Simulation summary

| formula | space group | case | method | remark | result | experiment |
|---|---|---|---|---|---|---|
| ilmenite-type MnGeO$_{3}$ | - | - | DFT (PBE) | - | magnetization M 0.0 μB per atom | - |
| Ti2NbTaSi4 | Pmmm | -1.6% biaxial strain in the (010) plane | DFT (PBE) | doubtful: the k-mesh, or the interpolation on it, may be too coarse | density of electronic states g(E) within roughly 0.2 eV on either side of the Fermi level 0.528 states/eV per atom | - |
| PtSTe | Cm | Pm order with 50% unlike pairs | DFT-LDA | - | calculated VBM–CBM gap 0.0 eV | - |
| HfNbC$_{2}$ | P4/mmm | - | PET-MAD-S 1.6 (machine-learned potential) | - | C$_{44}$ 139.2 GPa | - |
| Li2Ni3TeO8 | R-3m | - | PBE+U | - | largest local magnetic moment (spin contribution) 1.510 Bohr magnetons | - |
| SnSi$_{5}$C$_{6}$ | Cm | - | DFT (PBE) | - | formation enthalpy -0.1 eV/atom | - |
| WGeSi | I4mm | -1.5% biaxial strain in the (001) plane | DFT (PBEsol) | - | V/N 14 Å³/atom | - |
| NbWGeSi$_{3}$ | Cm | at 4 GPa | DFT (PBE) | - | calculated VBM–CBM gap 0.0 eV | - |
| NiIBr | - | sheet | DFT (PBEsol) | - | magnetization M 0.7 μB per atom | - |
| K$_{3}$B$_{2}$Nb$_{3}$O$_{12}$ | P31m | - | DFT (PBEsol) | - | lattice parameter a 8.805 angstrom; cell parameter along the c axis 3.923 angstrom; D$_{calc}$ 3.844 g/cm^3; average nearest-neighbor distance ⟨d$_{NN}$⟩ 1.814 angstrom; minimum first-shell distance around K 2.761 angstrom; longest K–neighbour distance in the first coordination sphere 3.355 angstrom | a = 8.753, c = 3.966 Å (diffraction) |
| MoS$_{2}$ | - | free-standing 2D crystal, isotropic in-plane strain of -0.8% | DFT (PBEsol) | without LO-TO splitting | highest Γ-point phonon frequency 476 cm-1 | - |
| Mg3ZnO4 | P4/mmm | at 10 GPa | GW (G₀W₀@PBE) | - | calculated minimum direct band gap 6.262 eV | - |
| zinc-blende GaAs | F-43m | - | DFT (PBEsol) | - | G$_{VRH}$ 42.52 GPa; isotropic Young's modulus in the Voigt–Reuss–Hill (VRH) scheme 105.2 GPa; energy relative to wurtzite -13.62 meV per atom | shear modulus 46.6 GPa, Young's modulus 116 GPa |
| SiC$_{7}$ | P$\bar{4}$3m | biaxial ε$_{∥}$ = +0.8%, (001) plane | hybrid DFT (HSE06) | - | calculated minimum direct band gap 3.798 eV | - |
| rock-salt InN | Fm$\bar{3}$m | - | DFT (PBEsol) | - | V/N 12 Å³/atom | InN (P63mc): volume 15.39 Å³/atom (diffraction) |
| monoclinic Se | P2$_{1}$/c | -1.5% biaxial (001) strain at constant perpendicular cell length | r2SCAN+D3(BJ) | - | calculated minimum direct band gap 1.447 eV | unstrained Se (β, P21/c): band gap 1.74 eV |